First-principles data

[Boltzmann equation in PET-OMat, on a structure that the potential relaxed and DFT didn't] triclinic Co3Na5F12 in P-1, no. 2, temperature: 300 (remark: without scattering by spins): mean lattice thermal conductivity at 300 K by the Boltzmann equation in a learned potential = 1.34 W/(m K), lattice thermal conductivity in its best direction at 300 K by the Boltzmann equation in a learned potential = 1.52 W/(m K), lattice thermal conductivity in its worst direction at 300 K by the Boltzmann equation in a learned potential = 1.22 W/(m K), ratio of the best direction's lattice thermal conductivity to the worst's at 300 K by the Boltzmann equation in a learned potential = 1.24, mean lattice thermal conductivity with one isotope of each element at 300 K by the Boltzmann equation in a learned potential = 1.34 W/(m K), lattice thermal conductivity along a at 300 K by the Boltzmann equation in a learned potential = 1.23 W/(m K)
[DFT-r2SCAN] rhombohedral In3Ca4Li in R-3m, no. 166: phonon-limited resistivity at 300 K along the best direction in r2SCAN = 38.63 μΩ cm
[r2SCANh] ilmenite lithium niobate: electronic permittivity = 3.99, lowest optical vibration at Γ = 176 cm⁻¹, highest vibration at Γ, with the longitudinal shift = 841 cm⁻¹; vs lab value: LiNbO3 (R3c): electronic permittivity = 4.5 (single crystal, at 1060 nm, square of refractive index at 1.06 um)
[r2SCANh] triclinic MoVFeO7 in P-1, no. 2: volume = 14.2 Å³ per atom; vs lab value: volume = 14.30 Å³/atom (153 K, diffraction)
[DFT-r2SCAN] orthorhombic ZrHf2O in Cmmm, no. 65, (110) surface plane: work function = 3.56 eV
[the Bethe-Salpeter equation for an X-ray absorption spectrum (on r2SCAN's bands)] orthorhombic silver chromate (remark: at one of O's 3 sites): cross-section at the first peak of the O K edge by the Bethe-Salpeter equation = 2.39 Mb
[DFT-r2SCAN] hexagonal GaCa3N3 in P6_3/m, no. 176: density = 3.44 g/cm³, energy above competing phases = -8 meV/atom, cohesive energy = 4.32 eV/atom
[DFT-r2SCAN] orthorhombic RhScGe in Pnma, no. 62, (210) surface plane: surface energy = 1.66 J/m²
[DFT-r2SCAN] orthorhombic ScSbS3 in Pnma, no. 62: bulk modulus = 30 GPa
[DFT-r2SCAN] monoclinic W2P3 in C2/m, no. 12: bulk modulus = 151 GPa
[phonons alone in r2SCAN, at 300 K] hexagonal Nb5Si3B in P6_3/mcm, no. 193: mean free path of electrons at 300 K in r2SCAN, with any correction for spin-orbit coupling = 4.4 nm, phonon-limited resistivity at 300 K in r2SCAN, with any correction for spin-orbit coupling = 39.88 μΩ cm
[DFT-r2SCAN] Li2SrCu2P2 in R-3m: volume = 16.3 Å³ per atom
[r2SCAN+rVV10] hexagonal SnCuTi in P6_3mc, no. 186: shear modulus = 58 GPa, Young's modulus = 147 GPa
[AMSET (on r2SCAN's bands)] monoclinic SiTeS in P2_1/c, no. 14: mobility of electrons in the photodiode = 81.0 cm²/(V s), mobility of holes in the photodiode = 11.0 cm²/(V s)
[DFT-r2SCAN] Gd3Ir7B2 in R-3m: formation energy = -0.77 eV per atom
[strained cells' stresses (r2SCAN+rVV10)] trigonal Bi2Ca2Se5 in P-3m1, no. 164: longitudinal modulus, as AMSET was given it = 71 GPa